PBEsol+D3 predicts that selenium replacing sulfur (Se$_{\mathrm{S}}$) (site 2 of 3) in wurtz-stannite Li$_{2}$CdSnS$_{4}$ (1-in-16 replacement) (remark: doubtful: it includes the strain energy of another functional's geometry) has a substitution energy of 0.44 eV.
PBE0 gives lead replacing gallium (Pb$_{\mathrm{Ga}}$) (6-fold site) in GaAlO$_{3}$ (No. 8) (1-in-6 replacement) a theoretical widest gap near the Fermi level of 1.933 eV, a theoretical gap between filled and empty levels of 1.548 eV, a net spin moment of the cell of 1 μB and a largest spin moment on one atom of 0.164 μB. When GaAlO3 (alloy, R-3c) is measured, the band gap is 6.45 eV (film, XPS energy-loss onset).